Simulation summary

Q: What does DFT-PBEsol give for tetragonal LaPdMnGe2 (I-4m2) ((110) plane strained biaxially by -1%)?
A: The V/N is 18.5 Å³ per atom.

Q: What does hybrid DFT (HSE06) give for cubic Rb2TaCl6 (Fm-3m)?
A: The electronic density of states near the Fermi level (within about 0.2 eV) is 1.003 states/eV per atom.

Q: What does WC give for tetragonal Zr3HfZn4 (P4/mmm)?
A: The formation energy per atom is -0.28 eV atom⁻¹.

Task: estimate the LAK result for tetragonal Ag2Zn (I4/mmm) (+2.4% (100) biaxial strain, out-of-plane dimension fixed).
Answer: electronic density of states near the Fermi level (within about 0.2 eV) 0.276 states/eV per atom and average Fermi velocity 11.86 10⁵ m/s

Task: estimate the DFT (r2SCAN) result for tetragonal Sr2Cu2CdO2S2 (I4/mmm) (at the lattice parameters of Sr2Cu2ZnO2S2).
Answer: mean distance to the closest neighbouring atom 2.308 angstrom and average distance from the Cd site to its 4 nearest neighbors 1.995 angstrom

Task: estimate the HSE12 result for rhombohedral CdHfN2 (R-3m) ((0001) plane strained biaxially by +1.6%).
Answer: calculated band gap 3.13 eV

Q: What does DFT-PBEsol give for hexagonal LaInO3 (lanthanum indate) (P6_3/mmc) (-2% uniaxial strain parallel to [11-20]) (remark: without LO-TO splitting)?
A: The highest Γ-point phonon frequency is 616 cm⁻¹.

Q: What does DFT-PBEsol give for Pt5Ag3 (Cmmm)?
A: The V/N is 15.5 Å³ per atom.

Task: estimate the DFT-PBEsol result for tetragonal SrAgIn2Ge (I4mm).
Answer: lowest zone-center optical phonon frequency (negative if imaginary) 64.35 cm⁻¹

Q: What does hybrid DFT (HSE06) give for Cu4Fe2SiGeS8 (Pm)?
A: The lowest zone-center optical phonon frequency (negative if imaginary) is 62.72 cm⁻¹.

Q: What does DFT-PBEsol give for VPt3 (Pm-3m) (+1.5% uniaxial strain along [001]) (remark: without LO-TO splitting)?
A: The highest Γ-point phonon frequency is 186 cm⁻¹.

Task: estimate the hybrid DFT (HSE06) result for CrCdGaF6 (P312).
Answer: formation energy per atom -2.47 eV atom⁻¹

Task: estimate the hybrid DFT (HSE06) result for hexagonal CrRh2 (P6_3/mmc) ((11-20) plane strained biaxially by -1%).
Answer: calculated band gap 0.00 eV

Task: estimate the DFT (r2SCAN) result for Mg2Zn2Se3Te (C2) (on the lattice of Cd2Zn2Se3Te).
Answer: lowest zone-center optical phonon frequency (negative if imaginary) 73.16 cm⁻¹

Q: What does HISS give for TiSi (P63/mmc)?
A: The electronic density of states near the Fermi level (within about 0.2 eV) is 0.378 states/eV per atom and the average Fermi velocity is 7.226 10⁵ m/s.

Q: What does DFT (r2SCAN) give for bismuth-I ((11-20) plane strained biaxially by -1.6%)?
A: The V/N is 35.9 Å³ per atom.
As measured, unstrained Bi (R-3m) has a volume of 35.39 Å³/atom (diffraction).

Task: estimate the DFT (r2SCAN) result for tetragonal La4SnSe3 (I4/mmm) (+1.6% uniaxial strain parallel to [100]).
Answer: V/N 30.9 Å³ per atom

Q: What does DFT (r2SCAN) give for orthorhombic PtNO2F6 (Cmmm) (pressurized to 1.5 GPa)?
A: The net spin moment is 0.10 μ_B/atom.

Q: What does PBEsol+SOC give for trigonal CeIrCoO6 (P312) (remark: doubtful)?
A: The calculated band gap is 0.00 eV.

Q: What does vdW-DF3-opt2 give for tetragonal MgIrGa (I4mm) ((001) plane strained biaxially by +1%)?
A: The calculated band gap is 0.00 eV.

Q: What does PET-OMAD-S+D3(BJ) (machine-learned potential) give for Hf3SSe5 (P31m)?
A: The elastic tensor component C44 is 23.89 GPa, the ω_max(Γ) of the simulation cell is 295.4 cm⁻¹ and the Poisson's ratio (Voigt–Reuss–Hill average) is 0.200.

Task: estimate the DFT-PBEsol result for GeSi5C2 (Pmm2) (+1.2% uniaxial strain along [100]).
Answer: V/N 14.8 Å³ per atom

Q: What does DFT (LDA) give for C49-titanium disilicide (+3% uniaxial strain parallel to [001])?
A: The electronic density of states near the Fermi level (within about 0.2 eV) is 0.268 states/eV per atom, the strain-induced change in total energy is 10.35 meV per atom and the uniaxial stress (+ tensile, − compressive) is 8.013 GPa.

Q: What does PBE0 give for monoclinic KBi2NbO6 (C2/m)?
A: The lowest zone-center optical phonon frequency (negative if imaginary) is -44.47 cm⁻¹.

Task: estimate the DFT (r2SCAN) result for monoclinic LaLuY2O6 (Pm) (-1% uniaxial strain parallel to [100]) (remark: without LO-TO splitting).
Answer: highest Γ-point phonon frequency 585 cm⁻¹

Task: estimate the hybrid DFT (HSE06) result for monoclinic Pb3SnS4 (C2/m) ((001) plane strained biaxially by +1.5%).
Answer: calculated lowest direct bandgap 0.676 eV

Q: What does optB88-vdW give for monoclinic Ba2HgSOBr2 (Cm) (remark: doubtful: it includes the strain energy of another functional's geometry)?
A: The ΔH_mix relative to Ba2HgO2Br2 (C2/m) and Ba2HgS2Br2 (C2/m) is 31.60 meV per atom.

Q: What does hybrid DFT (HSE06) give for C40 chromium disilicide (P6_222) (+4.5% uniaxial strain parallel to [11-20]) (remark: without LO-TO splitting)?
A: The highest Γ-point phonon frequency is 509 cm⁻¹.
In the lab, unstrained CrSi2 (P6422) shows a highest zone-centre phonon of 456 cm⁻¹ (single crystal, 295 K, circularly polarised Raman).

Q: What does WC give for tetragonal CsZnTlH4 (I4mm)?
A: The hole conductivity effective mass (directional harmonic mean) is 0.506 mₑ.

Q: What does DFT (r2SCAN) give for BaLaAuO4 (I4mm)?
A: The lowest zone-center optical phonon frequency (negative if imaginary) is -65.56 cm⁻¹.

Q: What does hybrid DFT (HSE06) give for β-hafnium molybdate (C2/c) ((001) plane strained biaxially by -2%) (remark: doubtful: the cell may not be fully relaxed; without LO-TO splitting)?
A: The highest Γ-point phonon frequency is 1075 cm⁻¹.

Task: estimate the r2SCAN+rVV10 result for trigonal Pb2Hg2Se3Te (P3m1).
Answer: formation energy per atom -0.26 eV atom⁻¹